- cubic Ni (nickel) (Fm-3m, No. 225): BLYP density of states within about 0.2 eV of the Fermi level 1.730 states/eV per atom, mean Fermi velocity 2.756 10⁵ m/s, spin polarisation near the Fermi level -80.40 %, largest spin moment on one atom 0.633 μB [experiment: ordered moment = 0.62 μB (for Ni, neutron scattering)]
- hexagonal CaCu5 (P6/mmm, No. 191), fixed CaZn5 cell: PBEsol density of states within about 0.2 eV of the Fermi level 0.432 states/eV per atom
- Co6SnGeC2 (P4/mmm): PW91 density of states within about 0.2 eV of the Fermi level 0.821 states/eV per atom, spin polarisation near the Fermi level -5.64 %, largest spin moment on one atom 0.410 μB
- tetragonal BaCo2As2 (I4/mmm, No. 139), +3% equibiaxial strain in (001): PBE density of states within about 0.2 eV of the Fermi level 0.700 states/eV per atom, spin polarisation near the Fermi level 29.18 %, largest spin moment on one atom 0.500 μB
- K2AuInI6 (P4/mmm), at 4 GPa: PBE+D3(BJ) (remark: doubtful) density of states within about 0.2 eV of the Fermi level 0.102 states/eV per atom
- monoclinic Se (selenium) (C2/m, No. 12): PBEsol (remark: doubtful: the k-mesh, or the interpolation on it, may be too coarse) density of states within about 0.2 eV of the Fermi level 0.178 states/eV per atom
- trigonal MoSiC2 (P3m1, No. 156), +1.5% equibiaxial strain in (0001): r2SCAN density of states within about 0.2 eV of the Fermi level 0.428 states/eV per atom, energy relative to the unstrained cell 6.390 meV/atom, mean in-plane stress, positive in tension 5.935 GPa
- β-CoGa, -4.5% biaxial strain in (001), no Poisson relaxation: r2SCAN density of states within about 0.2 eV of the Fermi level 0.472 states/eV per atom, mean Fermi velocity 3.240 10⁵ m/s, energy relative to the unstrained cell 72.85 meV/atom, mean in-plane stress, positive in tension -24.35 GPa
- rhombohedral AgCrSeTe (R3m, No. 160), P = 8 GPa: RPBE density of states within about 0.2 eV of the Fermi level 0.310 states/eV per atom, mean Fermi velocity 4.117 10⁵ m/s, spin polarisation near the Fermi level 98.30 %, largest spin moment on one atom 3.131 μB
- trigonal NiAl2 (P-3m1, No. 164): MS2 density of states within about 0.2 eV of the Fermi level 0.402 states/eV per atom
- Li2AuBi (F-43m): PBE density of states within about 0.2 eV of the Fermi level 0.130 states/eV per atom
- Ir2B3 (C2/m), +1.5% uniaxial strain along [001], other dimensions held: PBE density of states within about 0.2 eV of the Fermi level 0.321 states/eV per atom
- hexagonal VAs2 (vanadium diarsenide) (P6222, No. 180), fixed VSi2 cell: WC density of states within about 0.2 eV of the Fermi level 0.593 states/eV per atom
- orthorhombic ZrSbS2 (Pmm2, No. 25): PBEsol density of states within about 0.2 eV of the Fermi level 0.569 states/eV per atom, mean Fermi velocity 3.846 10⁵ m/s
- trigonal WMoN2 (P-3m1, No. 164), shear strain of +4.5% between the [0001] and [1-100] directions: PBE density of states within about 0.2 eV of the Fermi level 0.459 states/eV per atom, mean Fermi velocity 7.023 10⁵ m/s, energy relative to the unstrained cell 17.27 meV/atom, shear stress 12.13 GPa
- cubic Al (aluminum) (Im-3m, No. 229): PBEsol density of states within about 0.2 eV of the Fermi level 0.417 states/eV per atom, mean Fermi velocity 16.38 10⁵ m/s
- Mo2AlC MAX phase, P = 3 GPa: LDA density of states within about 0.2 eV of the Fermi level 0.500 states/eV per atom
- bct tin (I4/mmm, No. 139), +2.4% biaxial strain in (110), no Poisson relaxation: PBEsol density of states within about 0.2 eV of the Fermi level 0.532 states/eV per atom, mean Fermi velocity 14.95 10⁵ m/s, mean in-plane stress, positive in tension 2.535 GPa
- WVS2Se2 (P-6m2), -2% uniaxial strain along [1-100]: LDA density of states within about 0.2 eV of the Fermi level 0.560 states/eV per atom, largest spin moment on one atom 0.000 μB
- orthorhombic Ni3Ag3Sn2 (Pmm2, No. 25), fixed Ni3Pd3Sn2 cell: r2SCAN density of states within about 0.2 eV of the Fermi level 0.477 states/eV per atom
- TiTaNbN3 (Imm2), +3.6% biaxial strain in the (010) plane: PBEsol density of states within about 0.2 eV of the Fermi level 0.403 states/eV per atom, energy relative to the unstrained cell 52.27 meV/atom, mean in-plane stress, positive in tension 20.37 GPa
- PtNiSi2 (Pmn21), +0.75% uniaxial strain along [010]: RPBE density of states within about 0.2 eV of the Fermi level 0.273 states/eV per atom
- hexagonal Nb3TiN4 (P-6m2, No. 187): RPBE density of states within about 0.2 eV of the Fermi level 0.349 states/eV per atom
- Pt2Mo-type VNi2 (Immm), +2% uniaxial strain along [100]: r2SCAN density of states within about 0.2 eV of the Fermi level 0.854 states/eV per atom, mean Fermi velocity 3.379 10⁵ m/s, energy relative to the unstrained cell 2.363 meV/atom, uniaxial stress, positive in tension 3.041 GPa
- orthorhombic CuZn3Sn2 (Pmm2, No. 25), +1% equibiaxial strain in (100): PBEsol density of states within about 0.2 eV of the Fermi level 0.310 states/eV per atom, mean in-plane stress, positive in tension 1.342 GPa
- monoclinic TaNbVSi6 (P2, No. 3): PBEsol density of states within about 0.2 eV of the Fermi level 0.429 states/eV per atom
- trigonal VMoN2 (P3m1, No. 156): r2SCAN density of states within about 0.2 eV of the Fermi level 0.405 states/eV per atom
- hexagonal BiTaSe4 (P-6m2, No. 187): r2SCAN density of states within about 0.2 eV of the Fermi level 0.705 states/eV per atom
- cubic Hg2CuSn (Fm-3m, No. 225): r2SCAN density of states within about 0.2 eV of the Fermi level 0.479 states/eV per atom, mean Fermi velocity 11.39 10⁵ m/s
- TaNbS2Se2, free-standing 2D crystal, biaxial in-plane strain ε = +1.6%: PBE density of states within about 0.2 eV of the Fermi level 0.529 states/eV per atom
- orthorhombic PtPdSi2 (Pmn21, No. 31), -1% equibiaxial strain in (001): PBE density of states within about 0.2 eV of the Fermi level 0.246 states/eV per atom, energy relative to the unstrained cell 2.302 meV/atom, mean in-plane stress, positive in tension -2.475 GPa
- CeLaZn4 (Imm2), -1.5% biaxial strain in the (001) plane: PBEsol (remark: doubtful) density of states within about 0.2 eV of the Fermi level 1.524 states/eV per atom, spin polarisation near the Fermi level 26.11 %